Simulation summary

SCAN+rVV10 run on Cs1 Na1 O4 Os1 in I-4 finished: CBM effective mass = 3.69 m0
r²SCAN run on B20 RuGe in P213, +0.75% biaxial strain in the (111) plane finished: theoretical bandgap energy = 0.16 eV; vs expt.: unstrained RuGe (B20 cubic, P213): band gap 0.15 eV (ceramic, electrical resistivity)
HSE06 run on Sc2ZrTiAg8 in I4/mmm finished: net magnetic moment μ = 0.11 μB/atom
PBEsol run on Sb2GaP3 in R3 finished: atomic volume = 24.7 Å³ per atom
PBEsol run on Pb3 Se1 Sn2 Te4 in R-3m finished: theoretical lowest direct bandgap = 0.229 eV
AM05 run on Cl6 Mg1 Rb1 Sb1 in P312 finished: atomic volume = 32.4 Å³ per atom
PET-OMat-S (machine-learned potential) run on Ge4 Nb3 Ti4 Zr1 in Amm2 finished: polycrystalline transverse sound velocity = 3.218 km s⁻¹, Debye temperature from elastic constants = 415.5 K
rigid-ion Morse (force field) run on post-perovskite MgGeO3, -1% biaxial strain in the (010) plane finished: atomic volume = 9.3 Å³ per atom; vs expt.: unstrained MgGeO3 (C2/c): volume 10.88 Å³/atom (293 K, diffraction)
MACE-MPA-0+D3(BJ) (machine-learned potential) run on Cs2 Mg2 S4 Sr1 in C2/m, -0.8% biaxial strain in the (001) plane finished: strain energy per atom = 0.707 meV per atom, half-trace of the in-plane stress tensor (compression negative) = -0.495 GPa
r²SCAN run on C2 Ge1 Si11 in R3m, -1.6% uniaxial strain along [0001] finished: atomic volume = 17.3 Å³ per atom
HSE06 run on As3 P1 Sc4 in Cmmm, -1.5% uniaxial strain along [010] finished: theoretical bandgap energy = 0.00 eV
r²SCAN+SOC run on Co1 Fe1 Re1 in P3m1 finished: net magnetic moment μ = 1.44 μB/atom
HLE17 run on Ba1 Be1 Ge1 O4 in Cm (remark: doubtful) finished: directionally averaged hole effective mass (harmonic mean) = 2.421 m0
PBEsol run on Cs2 Hg1 P2 Rb2 in R-3m finished: Debye temperature from elastic constants = 127.2 K
r²SCAN run on Ge1 Si5 Sn2 in P-42m, +1.5% uniaxial strain along [110] finished: strain energy per atom = 2.110 meV per atom, uniaxial stress σ (positive in tension) = 1.908 GPa
HISS run on As1 Pt2 Te1 in P-6m2 finished: density of states within about 0.2 eV of the Fermi energy = 0.461 states/eV per atom, mean carrier speed at the Fermi energy = 6.749 10⁵ m/s
PBEsol run on full-Heusler MnCo2Sn finished: formation energy from the elements = -0.11 eV per atom; vs expt.: formation enthalpy -62.41 kJ/mol (powder, 298 K, high-temperature direct synthesis calorimetry)
SevenNet-0 (machine-learned potential) run on TiGe2O6 in P-31m (remark: without LO-TO splitting) finished: top zone-centre optical mode = 682 cm-1
PET-MAD-S 1.6 (machine-learned potential) run on Bi1 Li3 S1 Se3 in Cm finished: lowest optical phonon frequency at Γ (imaginary shown as negative) = 55.61 cm-1
optB88-vdW run on La1 Ru2 Sc1 Sn2 in P4mm finished: density of states within about 0.2 eV of the Fermi energy = 0.608 states/eV per atom
SevenNet-0 (machine-learned potential) run on Co1 Fe2 Sn3 in Cmmm finished: Voigt–Reuss–Hill shear modulus = 35.87 GPa, Hill-averaged Young's modulus = 96.55 GPa, Poisson's ratio (Voigt–Reuss–Hill average) = 0.346, longitudinal wave speed cL in a polycrystal = 4.300 km s⁻¹, polycrystalline transverse sound velocity = 2.087 km s⁻¹, Debye temperature from elastic constants = 267.9 K
HSE06 run on Ge1 N4 Si1 Zn2 in I-4, -1% biaxial strain in the (001) plane finished: theoretical lowest direct bandgap = 4.117 eV
TM run on P1 Pt1 Sc1 in F-43m finished: formation energy from the elements = -0.99 eV per atom
HISS run on Ga1 In3 S4 Te2 in Cm finished: atomic volume = 29.5 Å³ per atom
r²SCAN run on Au1 Pd2 Zr1 in I4/mmm finished: unit-cell parameter a = 4.062 Å, c-axis lattice parameter = 8.102 Å, mass density = 12.45 g/cc, average nearest-neighbor distance = 2.868 Å, shortest Pd–neighbor distance in the first coordination shell = 2.868 Å, largest Pd–ligand distance in the first coordination shell = 2.872 Å
LDA run on Sc2In2AlN5 in R3m, at 8 GPa finished: theoretical lowest direct bandgap = 2.330 eV
PBEsol run on Ba1 Ca1 Fe1 in P21/m finished: formation energy from the elements = 0.28 eV per atom
HISS run on FePb in Cmmm finished: theoretical bandgap energy = 0.00 eV
PBEsol run on wurtzite AlP, at 6 GPa finished: theoretical lowest direct bandgap = 2.511 eV; vs expt.: AlP (cubic, F-43m) at ambient pressure: smallest direct gap 3.6 eV (4.2 K, at Γ point)
PBEsol run on Ag2 Ga1 Ge1 Sr1 in I4mm (remark: without LO-TO splitting) finished: top zone-centre optical mode = 212 cm-1
PBEsol run on C5 Ge2 Si3 in R3m finished: atomic volume = 10.9 Å³ per atom
optB88-vdW run on H1 Hf3 Sn1 in Pm-3m finished: density of states within about 0.2 eV of the Fermi energy = 0.891 states/eV per atom